Calculated properties

When Al1 H6 Ir1 [P312, No. 149] is calculated with DFT-HSE06, the calculated energy gap is 4.10 eV.
When Cu2 O5 Ru1 [P$\bar{1}$, No. 2] is calculated with DFT-r2SCAN, the volume per atom is 10.4 Å³ per atom.
When Mo3N2 [R-3m] is calculated with DFT-r2SCAN, the shear modulus is 154 GPa and the E is 401 GPa.
When H4 O9 Si2 V3 [P31m, No. 157] is calculated with r2SCAN+U, the theoretical density is 3.20 g/cc and the E$_{compound}$ − E$_{competing}$ phases is 41 meV/atom.
We ran DFT-r2SCAN on C1 Zr9 [R3m, No. 160] and found that its formation energy from the elements is -0.20 eV atom⁻¹.
When Hf1 Mn1 N1 [P2$_1$/m, No. 11] is calculated with DFT-r2SCAN, the formation energy from the elements is -1.22 eV atom⁻¹.
We ran r2SCANh on O4 Pd1 Ti1 [I$\bar{4}$m2, No. 119] and found that its magnetization M is 0.00 μ_B/atom.
When pyrochlore Ca$_2$Ru$_2$O$_7$ (transition: Néel) is calculated with HSE06 fit to orders, the Curie–Weiss temperature Θ$_{CW}$ from a spin-model fit to HSE06 energies of magnetic orders is -253 K.
We ran DFT-r2SCAN on Ag2 Cd1 Ge1 O4 [Pc, No. 7] and found that its theoretical density is 6.47 g/cc, its E$_{compound}$ − E$_{competing}$ phases is 48 meV/atom and its cohesion energy is 3.80 eV atom⁻¹.
When Ba1 Ge1 Na1 O6 Ta1 [F$\bar{4}$3m, No. 216] is calculated with DFT-r2SCAN, the theoretical density is 7.10 g/cc, the E$_{compound}$ − E$_{competing}$ phases is 76 meV/atom and the cohesion energy is 5.82 eV atom⁻¹.
We ran r2SCAN+U on Na1 O8 V4 [I$\bar{4}$, No. 82] and found that its formation energy from the elements is -2.44 eV atom⁻¹.
We ran r2SCAN+rVV10 on Al1 Ni1 Sb1 [P3m1, No. 156] and found that its theoretical density is 6.35 g/cc, its E$_{compound}$ − E$_{competing}$ phases is 28 meV/atom, its cohesion energy is 4.23 eV atom⁻¹ and its total density of states (TDOS) at E$_F$ is 0.35 per eV per atom.
We ran r2SCAN+rVV10 on P4 Pt3 [R$\bar{3}$m, No. 166] and found that its theoretical density is 10.35 g/cc, its E$_{compound}$ − E$_{competing}$ phases is 325 meV/atom, its cohesion energy is 5.03 eV atom⁻¹ and its total density of states (TDOS) at E$_F$ is 0.26 per eV per atom.
We ran DFT-r2SCAN on MnP-type NiGe and found that its exothermicity of reaction with solid S is 0.73 eV per S atom and its weight gain in the first step of sulfur uptake is 24.4 %.
When Bi1 Se1 Y2 [P6$_3$/mmc, No. 194] is calculated with DFT-r2SCAN, the theoretical density is 6.85 g/cc, the cohesion energy is 4.74 eV atom⁻¹ and the total density of states (TDOS) at E$_F$ is 0.469 per eV per atom.
We ran DFT-r2SCAN on O1 Zr3 [R$\bar{3}$, No. 148] and found that its formation energy from the elements is -1.50 eV atom⁻¹.
We ran HSE06+D3 on PNO5 [Cc] and found that its magnetization M is 0.00 μ_B/atom.
We ran DFT-r2SCAN on Al1 Ge3 Mo2 [P1, No. 1] and found that its shear modulus is 130 GPa and its E is 313 GPa.
When Ga1 N6 P3 [P4$_3$2$_1$2, No. 96] is calculated with r2SCAN+rVV10, the formation energy from the elements is -0.56 eV atom⁻¹.
When GaS2 [Aea2] is calculated with r2SCAN+rVV10, the volume per atom is 22.1 Å³ per atom.
We ran r2SCAN+U on Cu3 Fe1 O9 Rh4 [P1, No. 1] and found that its bulk modulus B is 130 GPa.
We ran DFT-r2SCAN on Be2 Co1 Ir1 [Fm$\bar{3}$m, No. 225] (remark: the magnetic order is undecided) and found that its magnetization M is 0.00 μ_B/atom.
When Ag2 Mo3 Si5 [P4/nmm, No. 129] is calculated with DFT-r2SCAN, the calculated energy gap is 0.00 eV.
We ran derived from diffusion Monte Carlo on cohesion (with LDA's fixed nodes) and from the RPA on formation and cohesion (on r2SCAN's orbitals) on Mg3 O6 Te1 [R3, No. 146] and found that its RPA underestimate of E$_{coh}$ is 0.08 eV atom⁻¹.
When a (20$\bar{1}$)-oriented surface of Ca6 F24 Pt5 Rh1 [P$\bar{1}$, No. 2] is calculated with DFT-r2SCAN, the γ$_{surf}$ is 0.54 J/m2.
When Ag1 Cu4 Pd3 [Im$\bar{3}$m, No. 229] is calculated with DFT-r2SCAN, the magnetization M is 0.00 μ_B/atom.
We ran DFT-r2SCAN on B3 Ni5 [P4/mmm, No. 123] and found that its calculated energy gap is 0.00 eV.
We ran DFT-r2SCAN on filled skutterudite LaFe$_4$Sb$_{12}$ and found that its calculated energy gap is 0.00 eV. In the lab, it shows a band gap of 0 eV (a metal, no gap).
When Au4 Mn1 [I4/m, No. 87] is calculated with DFT-r2SCAN, the bulk modulus B is 142 GPa.
We ran DFT-r2SCAN on Ba4 O5 Sr1 [I4/m, No. 87] and found that its formation energy from the elements is -2.79 eV atom⁻¹.
We ran DFT-r2SCAN on Mn5Ga3 [P4/mmm] and found that its highest magnetic moment on any atom is 3.86 μB, its magnetic polarization J is 0.00 T, its magnitude of the spin polarisation of the Fermi-level density of states is 0.00 % and its E(lowest non-FM order) − E(FM) is -88.9 meV per magnetic atom.
We ran DFT-r2SCAN on In3 N2 Sr2 [I4/mmm, No. 139] and found that its magnetization M is 0.00 μ_B/atom.